Simulation summary

As measured, SiO2 (amorphous) has an electron mass of 0.5 m_e (film, tunnelling effective mass, thermally grown thin oxide, Fowler-Nordheim tunnelling). Within LDA, SiO2 (space group P6222) (-1.6% uniaxial strain along [0001]) is found to have an electron band mass of 0.53 m_0.

Within r2SCAN, ordered Cs2MgSn0.5Si0.5 (space group Amm2) is found to have a theoretical minimum direct energy gap of 0.548 eV.

Rb4ZrTiSb4 (space group I222) was studied in r2SCAN, where its elastic-constant Debye temperature T_D equals 124.7 K.

Within r2SCAN, Hf3NbCN2 (space group Imm2) (uniaxially strained by +0.5% along [001]) is found to have a longest C–neighbour distance in the first coordination sphere of 2.300 Å and a mean strain normal to the load axis of -0.113 %.

Fe6GaTl (space group P4/mmm) (-1.5% biaxial strain in the (001) plane) was studied in r2SCAN, where its mean atomic volume equals 13.1 Å³/atom.

Ge3Sb2Se3Te3 (space group R3m) was studied in r2SCAN+rVV10, where its mean atomic volume equals 27.1 Å³/atom.

RbMgIrCl6 (space group P312) was studied in SCAN+rVV10, where its mean atomic volume equals 27.4 Å³/atom.

Ag2HgSnSe4 (space group Pmn21) was studied in r2SCAN, where its E_form equals -0.29 eV per atom.

Within PBEsol, Zr4TiNbN6 (space group Amm2) is found to have an E_form of -1.78 eV per atom.

FeRhPd2 (space group P4/mmm) (using the FeRhNi2 cell parameters) was studied in PET-OMat-S (machine-learned potential), where its Hill-averaged shear modulus G_H equals 151.2 GPa, its VRH Young's modulus equals 405.9 GPa, its elastic stiffness constant C11 equals 555.3 GPa, its elastic stiffness constant C12 equals 388.6 GPa, its elastic stiffness constant C13 equals 364.8 GPa and its elastic stiffness constant C33 equals 516.0 GPa.

Mg2InAl2 (space group P2/m) was studied in PET-MAD-S 1.6 (machine-learned potential), where its mean atomic volume equals 20.1 Å³/atom.

Ag3TeSe4 (space group Cmmm) (uniaxially strained by +0.5% along [001]) was studied in r2SCAN, where its mean atomic volume equals 22.1 Å³/atom.

Within r2SCAN, MoWSb3 (space group Cm) is found to have a DOS within ~0.2 eV of E_F of 0.385 states/eV per atom.

Within PBEsol, NiAl3 (space group Pmmm) (ε_biax = -0.8% in the (010) plane) is found to have a mean atomic volume of 13.8 Å³/atom.

Within r2SCAN, Hf2TiCrN4 (space group P2/m) is found to have a DOS within ~0.4 eV of E_F of 0.419 states/eV per atom, a near-E_F spin polarization of 4.84 %, a maximum site-projected spin moment of 2.390 μ_B and an energy relative to the Cmmm ordering of 5.748 meV/atom.

VCoGe2 (space group P4/nmm) was studied in r2SCAN, where its mean atomic volume equals 13.4 Å³/atom.

PuRh3 (space group Pm-3m) (ε_biax = +3.6% in the (111) plane) was studied in PBEsol, where its DOS within ~0.2 eV of E_F equals 4.172 states/eV per atom, its average Fermi velocity equals 0.945 10⁵ m/s, its ΔE vs. the undeformed cell equals 33.14 meV/atom and its direction-averaged in-plane stress σ_ip (positive for tension) equals 9.080 GPa.

Within r2SCAN-L, Sc3Ag2In (space group P4/mmm) is found to have a mean atomic volume of 20.8 Å³/atom.

LaYO3 (space group R-3) (ε_biax = -0.75% in the (11-20) plane) was studied in PBEsol, where its mean atomic volume equals 15.5 Å³/atom.

MgAg2TeSe4 (space group Imma) (Imma ordering, 46% unlike pairs) was studied in SCAN+rVV10 (remark: doubtful: it includes the strain energy of another functional's geometry), where its E_form equals -0.38 eV per atom.

Ti2CrRuN4 (space group P3m1) was studied in PBEsol, where its mean atomic volume equals 9.1 Å³/atom.

Rh8Ga (space group I4/mmm) was studied in optPBE-vdW, where its DOS within ~0.2 eV of E_F equals 1.572 states/eV per atom.

TaSi4C5 (space group P3m1) was studied in GFN1-xTB (tight binding) (remark: without LO-TO splitting), where its highest phonon wavenumber at q = 0 (without LO–TO splitting) equals 810 1/cm.

Within DD-r2SCANH, Li3NbO4 (space group I-42m) (using the Li3VO4 cell parameters) is found to have a theoretical bandgap of 8.59 eV.

Bi4SiS4 (space group Cc) was studied in HSE06, where its theoretical bandgap equals 0.00 eV.

As measured, C3H12GaN (R3m) has a = 9.297, c = 6.665 Å (150 K, diffraction). Within HSE06+D3, C3H12GaN (space group R3m) is found to have a lattice parameter a of 9.113 Å, a unit-cell parameter c of 6.623 Å, a ρ of 1.379 g/cm³, a mean nearest-neighbour distance of 1.225 Å, a shortest H–neighbor distance in the first coordination shell of 1.090 Å and a longest H–neighbour distance in the first coordination sphere of 1.566 Å.

Within PBEsol, K2SiBr6 (space group I4/m) (remark: without LO-TO splitting) is found to have a highest phonon wavenumber at q = 0 (without LO–TO splitting) of 346 1/cm.

CdGeTeO6 (space group P312) was studied in MS0, where its theoretical bandgap equals 2.46 eV.

CuTiF6 (space group P-31c) was studied in PBEsol, where its near-E_F spin polarization equals -99.47 % and its maximum site-projected spin moment equals 0.770 μ_B.

WMnFeZn (space group F-43m) was studied in MACE-MPA-0 (machine-learned potential) (remark: without LO-TO splitting), where its highest phonon wavenumber at q = 0 (without LO–TO splitting) equals 228 1/cm.

Within PBEsol+DMFT, Ti2PSn (space group P63/mmc) is found to have a max. long-lived d moment (PM state) of 0.170 μ_B, a largest equal-time local magnetic moment of any d shell of 1.643 μ_B and a quasiparticle mass renormalisation of 1.175.

ZnSnO2 (space group Pmmn) was studied in PBEsol, where its wavenumber of the lowest-lying optical phonon at the Brillouin zone centre (negative if imaginary) equals -47.60 1/cm.